Formula & Space group & Case & observed & Method & Result \\
\hline
vacancy-ordered double perovskite Cs2PdBr6 & Fm-3m & temperature: 300, carriers: electrons, doping: 19 & - & r2SCAN & electrons' deformation potential 1.5 eV; electronic permittivity, as AMSET was given it 4.1; static permittivity, as AMSET was given it 6.3; polar phonon's effective energy 10 meV; longitudinal modulus, as AMSET was given it 20 GPa \\
TaNiP & Pnma & - & - & PBE & energy of formation -0.77 eV per atom \\
ZnVO3 & I4mm & - & - & r2SCAN & largest atomic moment 0.70 μB; magnetisation 0.00 T; lead of parallel spins over the best other order -9.7 meV per magnetic atom \\
Sr(OH)2·H2O & Pm & - & - & HSE06 & calculated band gap 6.49 eV \\
A-gadolinium(III) oxide & - & - & Gd2O3 (C2/m): optical gap 5.1 eV (roughly, at an unstated temperature, by electron energy-loss spectroscopy, on a thinned polycrystal) & r2SCAN+rVV10 & calculated least direct gap 4.51 eV \\
Sc3WO6 & Ia-3 & - & - & r2SCAN & largest atomic moment 1.37 μB; magnetisation 0.00 T; lead of parallel spins over the best other order -28 meV per magnetic atom \\
YAcF6 & Pmn21 & - & - & r2SCAN+rVV10 & volume 13.6 Å³ per atom \\
manganese selenophosphate (MnPSe3) & R-3 & - & - & r2SCAN with spin-orbit coupling in second variation & orbital moment of the most magnetic atom in r2SCAN 0.009 μB \\
LaTh2O4N & Imm2 & - & - & r2SCAN & density 8.30 g/cm³; energy above competing phases 51 meV/atom; cohesive energy 7.45 eV/atom \\
Na5Al3Cr2O10 & P-1 & - & - & r2SCAN+U & energy of formation -2.62 eV per atom \\
CsMo2O2(PO4)(P2O7) & P2/c & - & - & r2SCAN+U & density 3.61 g/cm³; energy above competing phases -2 meV/atom \\
LiTaTeO6 & R3 & - & - & r2SCAN & density 6.71 g/cm³; energy above competing phases -22 meV/atom; cohesive energy 5.29 eV/atom \\
Lu2O2Se & I4/mmm & - & - & r2SCAN & energy of formation -3.29 eV per atom \\
TlAsO2 & Cc & - & - & r2SCAN+rVV10 & net moment 0.00 μB per atom \\
HfZrIrGe & Pmmn & - & - & PBE & energy of formation -0.88 eV per atom \\
LiAl(CN2)2 & Pnnm & - & - & PBEsol & net moment 0.00 μB per atom \\
Ag2SnTe3 & C2/m & - & - & r2SCAN+rVV10 & volume 26.2 Å³ per atom \\
Y3NiAl5 & P-62m & - & - & r2SCAN & energy of formation -0.60 eV per atom \\
W3B2 & P4/mbm & - & - & PBE & volume 11.6 Å³ per atom \\
LiCuBeS2 & Fdd2 & - & - & r2SCANh & energy of formation -0.92 eV per atom \\
Ba3FeIrO7 & I4mm & - & - & r2SCAN+U & largest atomic moment 3.83 μB; magnetisation 0.00 T; size of the spin polarisation at Fermi level 0.0 %; lead of parallel spins over the best other order -27.5 meV per magnetic atom \\
NaMn2O4 & C2/m & - & - & PBE & largest atomic moment 2.10 μB; magnetisation 0.73 T; size of the spin polarisation at Fermi level 100 %; lead of parallel spins over the best other order -0.2 meV per magnetic atom \\
CsBaAs2P5 & P21 & - & - & PBEsol & volume 30.8 Å³ per atom \\
CrPSe & P213 & - & - & PBE & volume 17.8 Å³ per atom \\
Zr2Pt3Al & R-3m & - & - & r2SCAN & energy of formation -1.06 eV per atom \\
GdScSb & P4/nmm & - & - & r2SCAN+rVV10 & energy of formation -1.01 eV per atom \\
TaRhPt2 & Cmcm & - & - & r2SCAN & bulk modulus 288 GPa \\
KNbS3 & Cmc21 & - & - & HSE06 & calculated band gap 1.54 eV \\
Sc2Mn3Rh & R-3m & - & - & r2SCAN & volume 16.4 Å³ per atom \\
La2IrSi & Pmc21 & - & - & r2SCAN & energy of formation -0.83 eV per atom \\
KPt2B2 & I4/mmm & - & - & PBE & net moment 0.00 μB per atom \\
zinc metaborate (ZnB2O4) & Pc & - & - & r2SCAN & net moment 0.00 μB per atom \\